Q: What does DFT-r2SCAN give for Sc2S3 in Fddd (at 1.5 GPa)?
A: The direction-averaged hole mass m_h (harmonic mean) is 0.466 m_0.

Task: estimate the rVV10 result for C5H10N2Se2 in C2/c.
Answer: lowest q = 0 optical phonon frequency ν_opt (minus sign if imaginary) 14.77 cm^-1

Task: estimate the DFT-HSE06 result for Cd2PbSeTe2 in P3m1, no. 156 (at 0.5 gigapascals).
Answer: computed smallest direct gap 1.130 eV and direction-averaged hole mass m_h (harmonic mean) 0.359 m_0

Q: What does DFT-PBEsol give for Hg4STe3 in P3m1?
A: The lowest q = 0 optical phonon frequency ν_opt (minus sign if imaginary) is 15.75 cm^-1.

Q: What does PET-OMAD-S (machine-learned potential) give for MgZnSnAl2 in I4mm?
A: The Voigt–Reuss–Hill shear modulus is 9.63 GPa, the aggregate Young's modulus Y (VRH) is 27.31 GPa, the C11 is 77.85 GPa, the C12 is 31.55 GPa, the C13 is 50.40 GPa and the C33 is 83.43 GPa.

Task: estimate the DFT-r2SCAN result for ordered Sr0.25Ca0.75Ag in P3m1, no. 156 (with the lattice vectors of SrCa3Cu4).
Answer: ⟨d_NN⟩ 2.770 angstrom and Ag-site bond length averaged over the 3 nearest neighbours 2.594 angstrom

Q: What does SCAN give for BaSrRhGe in R3m (remark: doubtful)?
A: The Fermi-surface average of v_F is 2.363 10⁵ m/s.

Task: estimate the DFT-r2SCAN result for ordered Cd2Sn0.5Si0.5O4 in P2/m, no. 10 (at 6 gigapascals).
Answer: conduction-band effective mass 0.21 m_0

Task: estimate the WC result for FeGaPt2 in I4/mmm, no. 139 (uniaxially strained by -1% along [001]).
Answer: total magnetic moment per atom 0.82 μB/atom

Task: estimate the CHGNet 0.3.0 (machine-learned potential) result for O6Si2Sn in C222, no. 21.
Answer: V/N 16.9 Å³ per atom

Task: estimate the DFT-r2SCAN result for ordered Rb0.5K0.5ClF6 in R-3, no. 148 (+1% (11-20) biaxial strain) (remark: doubtful).
Answer: direction-averaged hole mass m_h (harmonic mean) 6.049 m_0

Task: estimate the HSE12s result for Ag2AuSn4 in C2/m, no. 12.
Answer: computed energy band gap 0.00 eV

Task: estimate the r2SCAN+D4 result for C13H12N2O2 in P-1, no. 2 (+1.6% (001) biaxial strain).
Answer: computed energy band gap 2.55 eV

Task: estimate the PET-MAD-S 1.6+D3(BJ) (machine-learned potential) result for ScInBr6 in Fm-3m.
Answer: E_form -1.44 eV per atom

Task: estimate the DFT-HSE06 result for lead sulfide in Amm2, no. 38 (+1% (001) biaxial strain).
Answer: maximum first-shell Pb–neighbour separation r_max 3.231 angstrom and strain perpendicular to the (001) plane -0.677 %

Q: What does DD-r2SCANH give for CsSe4TaTl2 in I-42m, no. 121?
A: The computed smallest direct gap is 3.414 eV.

Task: estimate the DFT-r2SCAN result for hexagonal titanium diboride.
Answer: DOS near E_F (about ±0.2 eV) 0.133 states/eV per atom

Q: What does DFT-PBEsol give for Ir4Ni3 in I4/mmm, no. 139 (remark: doubtful)?
A: The E_form is 0.04 eV per atom.

Q: What does MACE-MPA-0 (machine-learned potential) give for AlCuSe4Sn in Imma, no. 74 (remark: without LO-TO splitting)?
A: The ω_max(Γ) is 279 cm^-1.

Task: estimate the DFT-PBEsol result for LaScZn6 in P4/mmm, no. 123.
Answer: E_form -0.24 eV per atom

Q: What does PET-OMAD-S (machine-learned potential) give for O6TeW in P4/mmm, no. 123?
A: The Voigt–Reuss–Hill shear modulus is 114.3 GPa, the aggregate Young's modulus Y (VRH) is 279.2 GPa, the max. Γ phonon freq. (computed cell) is 954.6 cm^-1, the Voigt-Reuss-Hill Poisson ratio ν_VRH is 0.221, the longitudinal wave velocity of the polycrystalline aggregate is 7.359 km s⁻¹ and the transverse wave speed c_T in a polycrystalline solid is 4.403 km s⁻¹.

Q: What does DFT (LDA) give for Pt3Rb2S4 in Fmmm, no. 69?
A: The V/N is 23.2 Å³ per atom.
In the lab, it shows a volume of 25.59 Å³/atom (diffraction).

Q: What does DFT-HSE06 give for CrPRu in Pnma, no. 62?
A: The total magnetic moment per atom is 0.00 μB/atom.

Task: estimate the TM result for Ti5Ta4Co in P4/mmm.
Answer: DOS near E_F (about ±0.2 eV) 1.511 states/eV per atom